Simulation summary

Calculations on tetragonal PbTiO3 (space group P4mm) (-1.5% biaxial strain in the (100) plane) with PBEsol yield a cell volume per atom of 12.4 Å³/atom. In the lab, unstrained PbTiO3 (P4mm) shows a volume of 12.68 Å³/atom (298 K, diffraction).

Calculations on B2 TiRu (space group Pm-3m) with r²SCAN yield a cell volume per atom of 14.5 Å³/atom. In experiments on TiRu (Pm-3m), the volume is 14.47 Å³/atom (diffraction).